Calculated properties

| Crystal | Symmetry | Case | Method | Remark | Result | observed |
|---|---|---|---|---|---|---|
| Sr4IrAu | P4/mmm | - | r²SCAN | - | quadrupole coupling size (Ir) 19.4 MHz; highest NQR line (Ir) 9.70 MHz; field gradient Vzz (Au) -0.68 ×10²¹ V/m²; field gradient's asymmetry (Au) 0.00; quadrupole coupling size (Au) 8.99 MHz; highest NQR line (Au) 4.49 MHz | - |
| orthorhombic TiZnN2 | Pna21 | - | r²SCAN | - | rms displacement along one axis at 298 K (Zn) 0.080 Å; rms displacement along one axis at 298 K (Ti) 0.065 Å; rms displacement along one axis at 298 K (N) 0.075 Å | - |
| orthorhombic PdLa4N2 | Cmcm | - | r²SCAN | - | resistivity times mean free path along worst axis 94.1 ×10⁻¹⁶ Ω m² | - |
| monoclinic AuCuSe4 | P21/m | electrons as charge carriers | r2SCAN+SOC | The undoped crystal's own electrons and holes change the coefficient by 10 μV/K or more up to 10¹⁸ per cm³ at 300 K, up to 10¹⁹ at 600 K and up to 10²⁰ at 900 K, and the second set's often at heavier doping and lower temperature too. Those values hang on the gap, and on giving electrons and holes the same relaxation time. r2SCAN usually makes a gap too narrow. HSE06 gives these bands a gap of 0.52 eV | highest power factor over relaxation time (300 K) 5.3 ×10¹⁰ W/(m K² s); highest power factor over relaxation time (600 K) 16 ×10¹⁰ W/(m K² s); highest power factor over relaxation time (900 K) 27 ×10¹⁰ W/(m K² s) | - |
| litharge-structured SnO(001) covered by Pb(001) | - | - | r2SCAN+rVV10 | - | spacing 3.43 Å | - |
| Cmcm NiB(010)/I41md NbP(001) stack | - | - | r2SCAN+rVV10 | the work of separation and contact potential missed their lab checks | work of separation 2.25 J/m²; contact potential 0.53 eV | - |
| rock salt-structured NaCl(001) covered by Al(001) | - | - | r2SCAN+rVV10 | - | spacing 3.51 Å | - |
| monoclinic Ho3LiGe2O8F2 | C2/c | O(F) | r2SCAN with HSE06 band edges | - | unpaired electrons (charge +1) 0.00; unpaired electrons (charge 0) 1; unpaired electrons (charge -1) 0.00 | - |
| hexagonal Ba5Sb3 | P63/mcm | - | HSE | - | calculated least direct gap 0.64 eV; calculated band gap with spin-orbit coupling 0.58 eV | - |
| tetragonal PtFeTa4 | P4/mcc | - | r²SCAN | - | highest NQR line (Ta) 128 MHz | - |
| Ac2MnSnS6 | P21/c | - | r2SCAN+SOC | - | orbital moments (spins along [1 0 0.19], Mn) 0.007 μB; orbital moments (spins along b, Mn) 0.005 μB | - |
| CsAuTiSe3 | C2/m | - | r2SCAN+rVV10 | - | quadrupole coupling size (Au) 654 MHz; highest NQR line (Au) 331 MHz | - |
| orthorhombic AlPd6Ni | Cmmm | - | r2SCAN+SOC | - | magnetic anisotropy constant 0.29 MJ/m³; magnetic anisotropy energy 0.21 meV per magnetic atom | - |
| W2B contact on Ga2AsSb(001) | - | - | r2SCAN with HSE06 band edges | this method failed its lab check | electron barrier 0.10 eV; hole barrier 0.31 eV | - |
| tetragonal BeCN2 | I-42d | Sc(Be), Δμ from equilibrium with the host's decomposition products | r2SCAN with HSE06 band edges | - | formation energy with Fermi level at valence band top (charge +1) -0.73 eV | - |
| hexagonal Nb3CrS6 | P6322 | - | r2SCAN+SOC | - | orbital moments (spins along c, Cr) -0.012 μB; orbital moments (spins along a, Cr) -0.007 μB | - |
| trigonal Cu2BaGeS4 | P3121 | - | GW (G₀W₀@r2SCAN) | - | calculated band gap 2.41 eV | band gap = 2.47 eV (powder) |
| monoclinic SnCuSbSe3 | P21/m | - | r2SCAN+SOC | The undoped crystal's own electrons and holes change the coefficient by 10 μV/K or more up to 10¹⁹ per cm³ at 600 K and up to 10²⁰ at 900 K, and the second set's often at heavier doping and lower temperature too. Those values, of which some even have their sign reversed, hang on the gap, and on giving electrons and holes the same relaxation time. r2SCAN usually makes a gap too narrow. HSE06 gives these bands a gap of 0.66 eV | undoped Seebeck coefficient (third, 300 K) -191 μV/K | - |
| CdGa4As4Se | R3m | - | r2SCAN+SOC | The undoped crystal's own electrons and holes change the coefficient by 10 μV/K or more up to 10¹⁸ per cm³ at 900 K, and the second set's often at heavier doping and lower temperature too. Those values hang on the gap, and on giving electrons and holes the same relaxation time. r2SCAN usually makes a gap too narrow. HSE06 gives these bands a gap of 1.04 eV | undoped conductivity over relaxation time (300 K) 3.2e-06 ×10¹⁸ per Ω m s | - |
| tetragonal Pt2Co | I41/amd | - | r²SCAN | - | mean Bader basin volume (Co) 10.0 Å³; mean Bader basin volume (Pt) 16.3 Å³ | - |
| monoclinic GeIr2Se5 | P2/m | - | HSE06+SOC | - | undoped conductivity over relaxation time (best conducting, 600 K) 5e-05 ×10¹⁸ per Ω m s; undoped conductivity over relaxation time (second, 600 K) 2.4e-05 ×10¹⁸ per Ω m s; undoped conductivity over relaxation time (third, 600 K) 9.3e-06 ×10¹⁸ per Ω m s | - |
| SrMg3Au2 | P6/mmm | 197Au Mössbauer spectrum | r²SCAN | - | quadrupole splitting (Au) 1.33 mm/s; field gradient Vzz (Au) 12.6 ×10²¹ V/m²; field gradient's asymmetry (Au) 0.04 | - |
| ScFe6Ge6 | P6/mmm | - | r2SCAN+SOC | - | magnetic anisotropy constant -0.32 MJ/m³; magnetic anisotropy energy -0.059 meV per magnetic atom | - |
| monoclinic La5O2NS4 | C2/m | S(N) | r2SCAN with HSE06 band edges | further charges may be stable | transition level above valence band (+1/0) 2.23 eV; transition level below conduction band (+1/0) 0.04 eV | - |